{"formula": "I5Nb", "sg": "P-1", "case": "on the r2SCAN+rVV10 structure", "xc": "r2SCANh", "computed band gap [eV]": 1.4, "experiment": "I5Nb (phase not stated): band gap 1.0 eV"}
{"formula": "monoclinic As2Zn", "xc": "r2SCAN0", "computed band gap [eV]": 1.7, "experiment": "band gap 1.05 eV (monoclinic, exciton optical spectroscopy)"}
{"formula": "RbTiO(AsO4)", "sg": "Pna21", "xc": "HSE06+D3", "computed band gap [eV]": 5.0}
{"formula": "zincite (OZn)", "xc": "revPBE", "computed band gap [eV]": 0.8, "experiment": "band gap 3.2 eV (wurtzite)"}
{"formula": "wurtzite InN", "sg": "P63mc", "xc": "r2SCAN+rVV10", "computed band gap [eV]": 0.1, "experiment": "band gap 0.7 eV (approximate)"}
{"formula": "GdH2NO5", "sg": "P21", "xc": "optB86b-vdW", "computed band gap [eV]": 3.4}
{"formula": "IrSe2", "sg": "Pnma", "case": "on the r2SCAN structure", "xc": "r2SCANh", "computed band gap [eV]": 0.7, "experiment": "optical gap 1.0 eV (orthorhombic, polycrystal, p-type, approximate value)"}
{"formula": "Nd2Te3", "sg": "Pnma", "xc": "r2SCANh", "remark": "4f levels left out", "computed band gap [eV]": 0.6, "experiment": "Nd2Te3 (phase not stated): band gap 0.8 eV"}
{"formula": "Cl4Cs2Hg", "sg": "Pnma", "xc": "revPBE+D3", "computed band gap [eV]": 3.0}
{"formula": "rock-salt CrN", "sg": "Fm-3m", "xc": "r2SCAN+D3", "computed band gap [eV]": 0.3}
{"formula": "wittichenite (BiCu3S3)", "xc": "HSE06, corrected for spin-orbit coupling", "computed band gap [eV]": 1.4, "experiment": "optical gap 1.4 eV (direct forbidden Tauc fit, optical absorption)"}
{"formula": "alpha-quartz-type AsGaO4", "xc": "HSEsol", "computed band gap [eV]": 5.5}
{"formula": "Cs2CdGe3S8", "sg": "P212121", "case": "on the r2SCAN+rVV10 structure", "xc": "TASK", "computed band gap [eV]": 3.3, "experiment": "band gap 3.38 eV (orthorhombic)"}
{"formula": "LaO3Rh", "sg": "Pnma", "xc": "B3LYP", "computed band gap [eV]": 2.4, "experiment": "band gap 1.35 eV"}
{"formula": "ClI", "sg": "P21/c", "xc": "HSE06, corrected for spin-orbit coupling", "remark": "it relaxed far from the starting structure", "computed band gap [eV]": 3.0}
{"formula": "marcasite-type As2Ru", "sg": "Pnnm", "case": "on the r2SCAN structure", "xc": "QSGW with the vertex", "computed band gap [eV]": 0.8, "experiment": "band gap 0.8 eV"}
{"formula": "Ga3Ge2Nd3O10S3", "sg": "P-62c", "case": "on the r2SCAN structure", "xc": "DD-r2SCANH", "remark": "4f levels left out", "computed band gap [eV]": 5.6}
{"formula": "Tb4GaSbS9", "sg": "Aea2", "xc": "DFT (r2SCAN)", "remark": "4f levels left out", "computed band gap [eV]": 2.6, "experiment": "band gap 2.44 eV (orthorhombic)"}
{"formula": "BrOTi", "sg": "Pmmn", "case": "on the r2SCAN+U+rVV10 structure", "xc": "r2SCANh", "computed band gap [eV]": 1.5, "experiment": "optical gap 2.0 eV (roughly, between 4 and 300 K, by optical transmittance, on a single crystal)"}
{"formula": "langbeinite Cd2O12S3Tl2", "xc": "hybrid DFT (HSE06)", "computed band gap [eV]": 6.0}
{"formula": "Li2PbGeS4", "sg": "I-42m", "case": "on the r2SCAN structure", "xc": "r2SCAN0", "computed band gap [eV]": 4.0, "experiment": "band gap 2.41 eV (tetragonal)"}
{"formula": "Zn2In2S5", "sg": "R3m", "xc": "r2SCAN+D4", "computed band gap [eV]": 0.4, "experiment": "band gap 2.65 eV (IIIa, 77 K, direct, E perpendicular to c, reflection)"}
{"formula": "Ga4S7Sn", "sg": "Pc", "case": "on the r2SCAN structure", "xc": "hybrid DFT (HSE06)", "computed band gap [eV]": 3.2, "experiment": "band gap 3.1 eV (monoclinic)"}
{"formula": "alpha-P2Zn3", "sg": "P42/nmc", "xc": "revPBE", "computed band gap [eV]": 0.4, "experiment": "band gap 1.5 eV"}
{"formula": "CsSmGeSe4", "sg": "P212121", "xc": "DFT (PBE)", "remark": "4f levels left out", "computed band gap [eV]": 1.6, "experiment": "band gap 2.2 eV"}
{"formula": "O3ScSm", "sg": "Pnma", "xc": "rVV10", "remark": "4f levels left out", "computed band gap [eV]": 4.3, "experiment": "O3ScSm (Pnma): band gap 5.55 eV (film, ellipsometry)"}
{"formula": "pseudo-hollandite Cr5Se8Tl", "case": "on the r2SCAN structure", "xc": "hybrid DFT (HSE06)", "computed band gap [eV]": 0.9}
{"formula": "KAg2SbS4", "sg": "I-42m", "xc": "r2SCAN0", "computed band gap [eV]": 2.5}
{"formula": "Bi4Ge3O12", "sg": "I-43d", "xc": "B3LYP", "computed band gap [eV]": 5.2, "experiment": "band gap 4.1 eV (eulytite, 298 K, approximate value)"}
{"formula": "BaIn2La2Se7", "sg": "Pbam", "xc": "hybrid DFT (HSE06)", "computed band gap [eV]": 1.6}
{"formula": "Rb3Ti3O(PO4)3(P2O7)", "sg": "Pca21", "xc": "LAK", "computed band gap [eV]": 3.1, "experiment": "band gap 3.54 eV (orthorhombic, UV-Vis diffuse reflectance)"}
{"formula": "tetragonal AgGaS2", "xc": "B3LYP", "computed band gap [eV]": 2.3, "experiment": "band gap 2.62 eV (298 K)"}